First-principles data

crystal & symmetry & case & theory & remark & result & observed \\
\hline
BiHfAl & P4/nmm, tetragonal & constrained to the MgHfBi lattice & HSE06 & - & calculated electronic band gap 0.0 eV & - \\
ZrMoZn4 & F-43m & - & rMS-RPBEl & - & volume per atom 15 Å3/atom & - \\
molybdenum triiodide & C2/m, monoclinic & - & vdW-DF-cx & - & largest local spin magnetic moment μ_spin 2.481 Bohr magnetons & - \\
Zn5BeS4Se2 & P3m1, trigonal & - & HSE06 & - & effective mass of electrons 0.20 m₀ & - \\
AgMgF4 & I4/mcm, tetragonal & - & PET-MAD-S 1.6 (machine-learned potential) & - & volume per atom 12 Å3/atom & - \\
ScBiS2 & C2/c & -0.8% uniaxial strain along [010] & r2SCAN & - & average DOS within approximately ±0.2 eV of the Fermi level 0.119 states/eV per atom; strain energy 0.289 meV per atom; longitudinal stress in uniaxial tension (+) or compression (−) -0.546 GPa & - \\
NiAs-type titanium monoselenide & - & +1% equibiaxial strain in (11-20) & r2SCAN & - & average DOS within approximately ±0.2 eV of the Fermi level 0.596 states/eV per atom; strain energy 2.113 meV per atom; average in-plane stress (tensile positive) 2.141 GPa & - \\
Mn8N & Fm-3m, cubic & - & PBEsol & doubtful & ΔEf -0.2 eV per atom & - \\
tellurium dioxide & Fdd2, orthorhombic & +2% equibiaxial strain in (001) & r2SCAN & - & volume per atom 16 Å3/atom & unstrained TeO2 (P41212): volume 14.70 Å³/atom (diffraction) \\
ordered Ga0.625Sc0.375N & P3m1, trigonal & constrained to the Ga5Al3N8 lattice & PBEsol & - & static dielectric constant 11 & - \\
Pt2FeNb & P4/mmm, tetragonal & - & r2SCAN & - & average DOS within approximately ±0.2 eV of the Fermi level 0.859 states/eV per atom; mean Fermi speed 2.585 10⁵ m/s; spin polarization near the Fermi level -4.68 %; largest local spin magnetic moment μ_spin 2.589 Bohr magnetons & - \\
AgCuB2S4 & I-4, tetragonal & - & LDA & - & harmonic average of the effective mass of holes over crystal directions 0.763 m₀ & - \\